When Ca4TiN4 (P-1) (uniaxial [001] strain of -2%) is calculated with MACE-MPA-0 (machine-learned potential), the volume is 15.8 Å³ per atom. When unstrained Ca4TiN4 (P-1) is measured, the volume is 15.77 Å³/atom (diffraction).
We ran DFT (PBEsol) on K2OsBr6 (Fm-3m) (+2% uniaxial strain along [111]) and found that its net magnetic moment is 0.22 μB per atom.
We ran DFT (PBEsol) on CdGeTe2 (P4/mmm) and found that its computed band gap is 0.00 eV.
When Ge6H12N3OP (R3m) is calculated with r2SCAN+D3(BJ), the mean electron effective mass is 0.92 electron masses.
When BAl3AsSb3 (P3m1) is calculated with hybrid DFT (HSE06) (remark: doubtful: it includes the strain energy of another functional's geometry), the formation energy is 0.09 eV per atom.
When Nb2WMoCo8 (P3m1) is calculated with SevenNet-l3i5 (machine-learned potential), the lowest optical phonon at the zone centre (negative if imaginary) is 19.37 cm⁻¹.
When Pt3Al (Pm-3m) (-0.8% biaxial strain in the (110) plane) is calculated with PBEsol+SOC, the density of states within about 0.2 eV of the Fermi level is 0.654 states/eV per atom and the mean Fermi velocity is 3.552 10⁵ m/s.
We ran evGW0@r2SCAN on AgMnZnAsTe4 (I-4) (in the unit cell of AgLiMnAsTe4) and found that its computed band gap is 1.16 eV.